{"compound": "CdZn3Sn2O8", "space_group": "#166", "system": "neutral zinc-on-tin antisite, 28-atom host supercell", "method": "HSEsol", "calculated HOMO-LUMO energy gap ΔEHL [eV]": 0.540, "net μ_spin per cell [μB]": 2, "maximum spin magnetic moment on a single atom [μB]": 0.468}
{"compound": "HfCo4Ge6", "space_group": "#121", "system": "(0 0 1) surface, 8.5-Å-thick slab", "method": "PBEsol", "vacuum work function [eV]": 4.96}
{"compound": "Ca6ZrSe8", "space_group": "#225", "system": "neutral selenium-site vacancy (6-fold site), 30-atom cell, μi = μi(pure element)", "method": "HSE06", "remark": "doubtful: it includes the strain energy of another functional's geometry", "formation energy [eV]": 4.83}
{"compound": "Hf3Ge2", "space_group": "#127", "method": "r2SCAN", "unit cell dimension a [Å]": 7.115, "c lattice constant [Å]": 3.704, "observed": "a = 7.06, c = 3.72 Å (U3Si2 type)"}
{"compound": "Fr2MoAgBr6", "space_group": "#225", "method": "revM11", "calculated largest spacing between adjacent energy levels near the Fermi level [eV]": 7.682, "calculated HOMO-LUMO energy gap ΔEHL [eV]": 7.682, "maximum spin magnetic moment on a single atom [μB]": 2.662}
{"compound": "Ba2PdAg3Sb4", "space_group": "P-4m2", "system": "neutral Ba vacancy, 30-atom cell", "method": "HSE06", "average DOS within approximately ±0.4 eV of the Fermi level [states/eV per atom]": 0.386}
{"compound": "Y4Ir4Ga", "space_group": "#12", "system": "neutral yttrium-site vacancy (6-fold site), 27-atom host supercell", "method": "HSE06", "average DOS within approximately ±0.4 eV of the Fermi level [states/eV per atom]": 0.400}
{"compound": "VNi3", "space_group": "#59", "system": "(1 0 0) surface, 4.0-Å-thick slab", "method": "HSE12s", "vacuum work function [eV]": 4.96}
{"compound": "TaSnPt2Se8", "space_group": "#6", "method": "optPBE-vdW", "E_form [eV atom⁻¹]": -0.44}
{"compound": "Ra2GeO4", "space_group": "#139", "method": "PBEsol", "volume per atom [Å³ per atom]": 15.7}
{"compound": "Tl2CrFeF6", "space_group": "#139", "method": "r2SCAN", "unit cell dimension a [Å]": 5.839, "c lattice constant [Å]": 8.827}
{"compound": "Na3Ba3AsSb2", "system": "slab cut parallel to the (10-10) plane, roughly 7 angstroms thick, using the ordered phase's crystallographic axes", "method": "PBEsol+D3", "IP [eV]": 2.33}
{"compound": "Ba6Ni5O15", "space_group": "#155", "system": "substitutional gallium on the nickel site (site 2 of 3), site fraction 1/5", "method": "PBEsol", "substitution energy E_sub [eV]": -2.96}
{"compound": "AgCd2GaSe4", "space_group": "#8", "system": "(0 1 0) surface, 4.2-Å-thick slab", "method": "HSE03", "calculated minimum direct band gap [eV]": 2.506, "observed": "bulk AgCd2GaSe4 (Pmn21): band gap 1.7 eV (293 K, optical absorption edge)"}
{"compound": "chalcopyrite CuAlS2", "space_group": "#122", "system": "substitutional molybdenum on the copper site, site fraction 1/8", "method": "PBEsol", "net μ_spin per cell [μB]": 5, "maximum spin magnetic moment on a single atom [μB]": 2.697}
{"compound": "RbMg4As3", "space_group": "#123", "method": "PBEsol", "volume per atom [Å³ per atom]": 25.7}
{"compound": "Ti9VSi6", "space_group": "#149", "system": "neutral titanium-site vacancy (site 1 of 4), 32-atom host supercell", "method": "r2SCAN+rVV10", "average DOS within approximately ±0.4 eV of the Fermi level [states/eV per atom]": 0.620, "spin polarization around the Fermi energy [%]": -1.16, "net μ_spin per cell [μB]": 1.898, "maximum spin magnetic moment on a single atom [μB]": 0.487}
{"compound": "HgSnBi2", "space_group": "#225", "method": "LDA", "average DOS within approximately ±0.4 eV of the Fermi level [states/eV per atom]": 0.621}
{"compound": "SnGeSe2S2", "space_group": "#1", "method": "r2SCAN+D3(BJ)", "remark": "doubtful", "me* [m_0]": 0.68}
{"compound": "PtCu2Al", "space_group": "#12", "system": "(0 1 0) surface, 8.3-Å-thick slab", "method": "SG4", "remark": "doubtful", "average DOS within approximately ±0.2 eV of the Fermi level [states/eV per atom]": 0.395}
{"compound": "KNaTa2O6", "space_group": "#225", "system": "substitutional cesium on the potassium site, site fraction 1/4", "method": "r2SCAN", "unit cell dimension a [Å]": 7.967, "mean distance between the dopant and its 12 nearest neighbours [Å]": 2.874, "relative change in mean atomic volume [%]": 1.180}
{"compound": "Co2Pt7", "space_group": "#69", "method": "HSE06", "calculated band gap [eV]": 0.00}
{"compound": "Ti2WAl", "space_group": "P4/mmm", "system": "Ni substituting for Al, 1 in 8", "method": "PBEsol", "average DOS within approximately ±0.4 eV of the Fermi level [states/eV per atom]": 0.769}
{"compound": "SiSe2", "space_group": "#115", "method": "SCAN+rVV10", "remark": "doubtful", "hole effective mass mh* harmonically averaged over directions [m_0]": 0.708}
{"compound": "WNi2", "space_group": "P6/mmm", "system": "(10-10) surface, 10.5 Å film", "method": "PBEsol", "mean nearest-neighbour distance [Å]": 2.388, "film thickness (nucleus to nucleus) [Å]": 9.313, "minimum distance between any two atoms [Å]": 2.307}
{"compound": "Sn3PtS8", "space_group": "#164", "method": "HSE06+D3", "volume per atom [Å³ per atom]": 22.1}
{"compound": "Y3Rh2AuZn3", "space_group": "#157", "method": "HSE06", "average DOS within approximately ±0.4 eV of the Fermi level [states/eV per atom]": 0.441}
{"compound": "HfZrAg", "space_group": "#107", "system": "(1 1 0) surface, 11.3-Å-thick slab", "method": "rev-vdW-DF2", "average DOS within approximately ±0.2 eV of the Fermi level [states/eV per atom]": 1.138}
{"compound": "Zr10MoW", "space_group": "#2", "method": "PET-OMat-S (machine-learned potential)", "volume per atom [Å³ per atom]": 21.9}
{"compound": "σ-Ni2P2O7", "space_group": "#14", "system": "(0 1 0) surface, 4.9-Å-thick slab", "method": "HSE06", "remark": "not the ground state", "maximum spin magnetic moment on a single atom [μB]": 1.756}
{"compound": "Ta2CoRu3", "space_group": "#166", "method": "PBEsol", "ρ [g/cm³]": 13.93, "mean nearest-neighbour distance [Å]": 2.587, "unit cell dimension a [Å]": 5.015, "c lattice constant [Å]": 11.88, "average bond length from Co to its 6 closest atoms [Å]": 2.453, "average bond length from Ru to its 6 closest atoms [Å]": 2.490}
{"compound": "Ni3PdCu2Sn2", "space_group": "#224", "method": "PBEsol", "volume per atom [Å³ per atom]": 13.5}